First-principles data

Compound & Space group & System & Method & Remark & Result & lab value \\
\hline
MgZn$_3$O$_4$ & R3m & (11$\bar{2}$0) facet, 8.1 Å film & r²SCAN & - & ionization energy 5.81 eV & - \\
GaAl$_3$N$_4$ & P$\bar{4}$3m & neutral Al-site vacancy, 32-atom cell & HSE06@PBE & - & theoretical maximum gap around the Fermi energy 2.523 eV; theoretical occupied-unoccupied gap 1.195 eV; net spin magnetic moment per cell 3 μB; maximum spin magnetic moment on a single atom 0.224 μB & Al0.75Ga0.25N (alloy, wurtzite, P63mc): band gap 5.25 eV (film, 300 K, deep-UV photoluminescence) \\
Ga$_5$As$_3$Sb$_2$ & R3m & - & GGA-PBE & - & formation enthalpy -0.24 eV per atom & - \\
Mg3ZnO4 & R-3m & (11-20) surface, 7.5 Å film & GGA-PBEsol & - & ionization energy 4.66 eV & - \\
Ni$_2$Cu$_3$ & - & (001)-oriented film, about 13 Å thick ({110} on the underlying cubic axes), with Co for the outermost Ni & GGA-PBE & - & mean nearest-neighbour distance 2.475 angstrom; geometric thickness (center to center of the outermost atoms) 11.29 angstrom; distance from a substituted site to the nearest host atom in the film 2.461 angstrom & - \\
MgV$_2$O$_6$ & C2/m & (110) facet, 6.5 Å film & GGA-PBE & - & E$_{vac}$ − E$_{CBM}$ 4.92 eV & - \\
BaAl$_4$ & I4/mmm & (100) facet, 11.4 Å film & r²SCAN & - & electron work function 3.51 eV & - \\
InAl2 & P-3m1 & - & LDA & - & theoretical band-gap energy 0.00 eV & - \\
alpha-MnTe & P6$_3$/mmc & (11$\bar{2}$0) facet, 8.4 Å film & LDA & not the ground state & electron work function 4.86 eV & MnTe (P63/mmc): work function 5.14 eV (film, UPS) \\
In$_6$Al & - & (100)-oriented film, about 12 Å thick, with Mg for the outermost In & GGA-PBEsol & - & theoretical band-gap energy 0.00 eV & - \\
Mg$_2$Cd$_3$Te$_5$ & P1 & Sb-on-Te substitution (site 5 of 5), 1 in 15 & LAK & doubtful: the moment doesn't fit the electron count, so bands are partly filled on this k-mesh & theoretical maximum gap around the Fermi energy 1.318 eV; theoretical occupied-unoccupied gap 0.000 eV & Cd0.6Mg0.4Te (alloy, F-43m): band gap 2.35 eV (film, 5 K) \\
HfTiO4 & Pc & (010) surface, 4.9 Å film & r²SCAN & - & E$_{vac}$ − E$_{CBM}$ 4.21 eV & - \\
gamma-CuBr & F-43m & - & r²SCAN & - & compression modulus 50 GPa & bulk modulus 36.6 GPa (powder, high-pressure neutron diffraction) \\
RhPt3 & Pm-3m & - & AM05 & doubtful: it includes the strain energy of another functional's geometry & formation enthalpy -0.01 eV per atom & - \\
In$_2$Al$_2$As$_3$Sb & R3m & neutral In-on-Sb antisite, 32-atom cell & GGA-PBEsol & - & mean radial displacement of the defect's first coordination shell (positive outward) -0.027 angstrom; greatest distance moved by any host atom 0.161 angstrom & - \\
K$_4$HgP$_2$ & R$\bar{3}$m & (11$\bar{2}$0) facet, 8.4 Å film & GGA-PBE & - & ionization energy 2.77 eV & - \\
K$_4$BePAs & R3m & (11$\bar{2}$0) facet, 5.7 Å film & HSE & - & E$_{vac}$ − E$_{CBM}$ 1.28 eV & - \\
In$_2$Ga$_2$PAs$_3$ & R3m & (11$\bar{2}$0) facet, 10.2 Å film & r²SCAN & - & ionization energy 5.16 eV & - \\
L10 NiPt & - & (110) facet, 9.5 Å film & GGA-PBEsol & - & electron work function 5.42 eV & - \\
SnPtS$_4$ & - & isolated sheet & GGA-PBE & - & theoretical band-gap energy 1.25 eV & - \\
HfZrTi2N4 & Pmmm & Mo substituting for Zr, 1 in 4 & GGA-PBEsol & - & length of lattice vector a 3.093 angstrom; b 4.361 angstrom; lattice parameter c 6.196 angstrom; average distance from the impurity site to the 6 nearest atoms 2.187 angstrom; relative change in volume per atom -1.323 % & - \\
Ta2NbC3 & P-3m1 & (10-10) surface, 5.5 Å film & GGA-PBE & - & surface energy per unit area 3.21 J m⁻² & - \\
TiMoN & I4$_1$md & (110) facet, 7.4 Å film & MACE-MPA-0 (machine-learned potential) & - & surface energy per unit area 2.41 J m⁻² & - \\
In2Al2PAs3 & Cm & - & PET-MAD-S 1.6 (machine-learned potential) & - & mean atomic volume 24.9 Å^3/atom & - \\